Computed values

At the DFT (LDA) level, cubic perovskite LaAlO3 (-1.5% uniaxial strain along [111]) shows an atomic volume of 10 Å³ per atom. Experimentally, unstrained LaAlO3 (Pm-3m) has a volume of 11.08 Å³/atom (diffraction).

According to PBE+D3(BJ), hexagonal SbVAs2F2 (P-6m2, no. 187) (on the lattice of SbNbAs2F2) has a mean nearest-neighbour distance of 2.522 Å and a mean V-site bond distance (CN = 12) of 2.841 Å.

According to HSE06@PBE, monoclinic ordered Sn1.5GeSi0.5N4 (Pm, no. 6) has a theoretical VBM–CBM gap of 2.3 eV.

At the optB88-vdW level, Nb3W4 (Cm) (+1.5% shear strain between [010] and [001]) shows an E_strained − E_unstrained of 1.344 meV/atom and a shear stress τ of 1.674 GPa.

At the GLLB-SC level, a sheet of PbHgSe2 (+0.75% biaxial strain in its plane) shows an electron effective mass m* of 0.06 m₀.

According to PBE+D3(BJ), 1T-SnSe2 (P-3m1) (remark: doubtful) has a mean electronic dielectric constant ε_∞ of 13.20 and an orientationally averaged refractive index in the long-wavelength limit of 3.633. When it is measured, the electronic permittivity is 9.4 (along c) and the refractive index is 2.88 (along c).

According to DFT (LDA), trigonal Ca2AsCl (P3m1, no. 156) has a Hill shear modulus of 10.76 GPa, an isotropic Young's modulus in the Voigt–Reuss–Hill (VRH) scheme of 29.63 GPa, an elastic modulus C11 of 68.33 GPa, an elastic modulus C12 of 23.10 GPa and an elastic modulus C13 of 26.01 GPa.

According to SevenNet-0 (machine-learned potential), monoclinic MgSn2O4 (C2/m, no. 12) has an energy difference ΔE with respect to the Imma phase of 27.94 meV/atom.